Calculated properties

| Formula | Symmetry | Case | Functional | Remark | Volume [Å³ per atom] | experiment |
|---|---|---|---|---|---|---|
| hexagonal SnO2 | No. 180 | - | rigid-ion Morse (force field) | - | 24.0 | SnO2 (P42/mnm): volume = 11.91 Å³/atom (diffraction) |
| Sn2Ge4Se3Te3 | Cm | - | PBE | - | 28.5 | - |
| B2 PtTi | No. 221 | - | WC | - | 15.5 | volume = 16.26 Å³/atom (diffraction) |
| cubic Cd3ZnLi4As4 | No. 215 | under an applied pressure of 4 GPa | WC | - | 18.2 | - |
| orthorhombic ZnGeN2 | - | - | PBE | - | 11.8 | volume = 11.40 Å³/atom (diffraction) |
| 4H-SiC | P63mc | -0.8% uniaxial strain along [0001] | GFN1-xTB (tight binding) | - | 11.2 | unstrained SiC (R3m): volume = 10.35 Å³/atom (diffraction) |
| cubic Rb2S | - | - | PBE+D2 | - | 37.9 | volume = 37.31 Å³/atom (diffraction) |
| HfTi3O8 | Pm | - | PBE | - | 17.9 | - |
| B20 RuGe | P213 | +1% biaxial strain in the (111) plane | PBEsol | - | 14.3 | - |
| monoclinic MoW2Si6 | No. 12 | -0.5% equibiaxial strain in (010) | MACE-MPA-0 (machine-learned potential) | - | 13.4 | - |
| monoclinic V2PbTlF9 | No. 15 | - | PBE+U | - | 15.5 | - |
| B1 YN | - | - | PBEsol | - | 14.3 | volume = 14.50 Å³/atom (diffraction) |
| tetragonal Cu2NF | No. 115 | +2.4% [110] uniaxial strain | PBE | - | 12.1 | - |
| ZnSe | P6422 | - | PBE+D3(BJ) | - | 20.5 | ZnSe (F-43m): volume = 22.55 Å³/atom (diffraction) |
| orthorhombic Sn2SeTe | No. 38 | - | PBE+rVV10L | - | 29.2 | - |
| rhombohedral ZnMg3SSe3 | No. 160 | - | PBE | - | 25.1 | - |
| tetragonal InYN2 | No. 123 | - | PBEsol | - | 13.7 | - |
| tetragonal TiZr2HfO8 | No. 82 | -2% [110] uniaxial strain | MACE-MPA-0 (machine-learned potential) | - | 11.4 | - |
| trigonal GeSi3O8 | No. 143 | -1.2% equibiaxial strain in (0001) | rigid-ion Morse (force field) | - | 17.3 | - |
| orthorhombic Sn2ScSrSi2 | No. 38 | -1.5% equibiaxial strain in (001) | PET-OMat-S (machine-learned potential) | - | 23.4 | - |
| hexagonal TaN | No. 194 | - | PBEsol | - | 10.6 | volume = 9.89 Å³/atom (diffraction) |
| cubic SnAlCoMn | No. 216 | - | PBE | - | 15.2 | - |
| HfZrO4 | Cmmm | - | LAK | - | 12.9 | - |
| monoclinic GeSiO4 | No. 4 | - | MACE-MPA-0+D3(BJ) (machine-learned potential) | - | 15.5 | - |
| tetragonal PrOCl | No. 129 | +3% equibiaxial strain in (001) | LDA | - | 17.6 | unstrained PrOCl (P4/nmm): volume = 18.63 Å³/atom (diffraction) |
| monoclinic Al4GaInN6 | No. 8 | -0.8% equibiaxial strain in (100) | PBEsol | - | 11.2 | - |
| hexagonal Fe12Tm2P7 | No. 174 | - | PBE | - | 11.9 | - |
| wurtzite InSb | - | -1% equibiaxial strain in (0001) | TPSS | - | 35.4 | unstrained InSb (F-43m): volume = 34.12 Å³/atom (diffraction) |
| ZnCd3O4 | P-43m | +0.75% uniaxial strain along [001] | PBEsol+D3 | - | 15.0 | - |
| O3-CoNaO2 | No. 166 | - | LDA | - | 9.0 | - |
| orthorhombic Al2Co | No. 65 | - | SevenNet-0 (machine-learned potential) | doubtful: it relaxed to a cell whose proportions differ from the given one's by over 8% | 12.8 | - |
| BaCaF2Cl2 | P4mm | - | LDA | - | 18.7 | - |